Calculated properties

formula & space group & case & method & remark & result & experiment \\
\hline
monoclinic AlGaO$_3$ & C2/m, No. 12 & -3% equibiaxial strain in (001) & vdW-DF2 & - & electron effective mass m* 0.34 m0 & - \\
Sn$_3$HfO$_8$ & C222, No. 21 & -1.5% equibiaxial strain in (001) & SevenNet-0+D3(BJ) (machine-learned potential) & - & energy relative to the unstrained structure 3.022 meV/atom; average in-plane normal stress (+ tensile, − compressive) -2.314 GPa & - \\
Hf$_2$Y$_2$O$_7$ & Fd-3m, No. 227 & lattice parameters set to Y$_2$Ru$_2$O$_7$ values & LDA & - & calculated minimum vertical band gap 2.611 eV & - \\
NiAu2Sn & F-43m & - & GGA-PBE & - & V/N 17.5 Å³/atom & - \\
BaCO$_3$ & P6$_3$/mmc, No. 194 & - & PBE+D4 & - & calculated band gap 3.81 eV & - \\
CdHgSe2 & P3m1 & - & GGA-PBE & - & a-axis lattice constant 4.413 angstrom; length of lattice vector c 7.202 angstrom; crystal density 6.439 g/cc; mean nearest-neighbour (NN) spacing 2.698 angstrom; shortest Se nearest-neighbour distance 2.691 angstrom; longest Se bond length in the first coordination shell 2.718 angstrom & - \\
SnZr$_2$HfO$_8$ & I-42m, No. 121 & - & PET-OMat-S (machine-learned potential) & without LO-TO splitting & highest optical phonon frequency at Γ 682 cm-1 & - \\
AlGaInSb$_3$ & P3m1, No. 156 & +1% equibiaxial strain in (0001) & GGA-PBE & - & energy relative to the unstrained structure 1.805 meV/atom; average in-plane normal stress (+ tensile, − compressive) 0.913 GPa & - \\
TiSiC$_2$ & P3m1, No. 156 & - & GGA-PBE & doubtful & harmonic average of the effective mass of holes over crystal directions 1.303 m0 & - \\
ilmenite-type ZnGeO3 & R-3 & at 4.5 GPa & LDA & - & V/N 9.5 Å³/atom & - \\
TaCuS$_3$ & Pnma, No. 62 & under uniaxial strain of -2.25% in the [001] direction & GGA-PBEsol & - & electron effective mass m* 0.81 m0 & - \\
AlIn$_2$P$_3$ & Cc, No. 9 & - & HSE03 & - & calculated minimum vertical band gap 2.090 eV & - \\
ordered W$_{0.25}$Mo$_{0.75}$ & P-1, No. 2 & - & PET-OMat-S (machine-learned potential) & - & V/N 15.9 Å³/atom & - \\
B$_2$NAs & P3m1, No. 156 & - & rev-vdW-DF2 & - & crystal density 3.789 g/cc; mean nearest-neighbour (NN) spacing 1.867 angstrom; a-axis lattice constant 2.631 angstrom; length of lattice vector c 16.17 angstrom; mean first-shell distance at the As site 2.319 angstrom & - \\
TlSbPF & R3m, No. 160 & under uniaxial strain of +0.75% in the [1-100] direction & LDA & doubtful: it relaxed to a cell whose proportions differ from the given one's by over 8% & energy relative to the unstrained structure 0.164 meV/atom; uniaxial stress (tension positive) 0.341 GPa & - \\
Os$_2$Bi$_2$O$_7$ & Fd-3m, No. 227 & - & AM05 & doubtful: it includes the strain energy of another functional's geometry & heat of formation -1.02 eV/atom & - \\
VLi$_2$OF$_4$ & Cmcm, No. 63 & - & PBE+U & - & V/N 11.9 Å³/atom & - \\
ordered Sn$_{0.5}$Si$_{0.25}$Ge$_{0.25}$O$_2$ & Immm, No. 71 & - & GLLB-SC & - & electron effective mass m* 0.28 m0 & - \\
GaP & R-3m, No. 166 & - & GGA-PBEsol & - & a-axis lattice constant 3.827 angstrom; length of lattice vector c 19.07 angstrom; crystal density 4.148 g/cc; mean nearest-neighbour (NN) spacing 2.286 angstrom; shortest P nearest-neighbour distance 2.203 angstrom; longest P bond length in the first coordination shell 2.368 angstrom & GaP (cubic -43m, F-43m): density = 4130 kg/m³ \\
B$_3$N$_2$P & Imm2, No. 44 & under uniaxial strain of -1.6% in the [100] direction & GFN1-xTB (tight binding) & doubtful & harmonic average of the effective mass of holes over crystal directions 0.473 m0 & - \\
Nb3SnS8 & Imm2 & - & PBE+D3(BJ) & - & crystal density 4.591 g/cc; mean nearest-neighbour (NN) spacing 2.485 angstrom; a-axis lattice constant 3.388 angstrom; lattice constant b 23.79 angstrom; length of lattice vector c 5.869 angstrom; average of the 6 shortest interatomic distances from the Nb site 2.481 angstrom & - \\
InGa2Al2P5 & R3m & -3% biaxial strain in the (11-20) plane & GGA-PBE & - & calculated minimum vertical band gap 0.966 eV & - \\
ordered Nb$_{0.5}$Ta$_{0.5}$N & P-6m2, No. 187 & -1% equibiaxial strain in (0001) & PET-OMAD-S (machine-learned potential) & - & V/N 10.3 Å³/atom & - \\
α-Y & - & 4 GPa & r²SCAN & - & electronic DOS in a window of about ±0.2 eV centered on the Fermi energy 1.776 states/eV per atom; average Fermi velocity 2.881 10⁵ m/s & - \\
Si$_4$Ge$_3$C & P-43m, No. 215 & under biaxial strain of +3% in the (001) plane, other dimensions fixed & GGA-PBE & - & Fermi-level density of states 0.055 states/eV per atom & - \\
Al$_5$CuNi$_2$Ru$_2$ & P2/m, No. 10 & - & rev-vdW-DF2 & doubtful: it includes the strain energy of another functional's geometry & heat of formation -0.61 eV/atom & - \\
PtGe$_2$ & P6/mmm, No. 191 & - & r²SCAN & - & V/N 16.9 Å³/atom & PtGe2 (Pnnm): volume = 17.39 Å³/atom (diffraction) \\
VNaO$_2$ & R-3m, No. 166 & -1.5% equibiaxial strain in (001) & GGA-PBEsol & not the ground state & (001) out-of-plane strain 1.036 % & - \\
PBr$_3$ & P6$_3$, No. 173 & - & PET-OMat-S+D3(BJ) (machine-learned potential) & - & V/N 33.2 Å³/atom & - \\
GdB$_6$ & Pm-3m, No. 221 & - & MACE-MPA-0 (machine-learned potential) & - & bulk modulus 171 GPa & bulk modulus = 190 GPa (single crystal, 298 K, X-ray compression) \\
PbZrSr$_2$O$_6$ & P4mm, No. 99 & - & LDA & doubtful: it includes the strain energy of another functional's geometry & heat of formation -2.81 eV/atom & - \\
ordered Cd$_{0.25}$Zn$_{0.75}$Te & P3m1, No. 156 & - & optB88-vdW & - & V/N 31.7 Å³/atom & - \\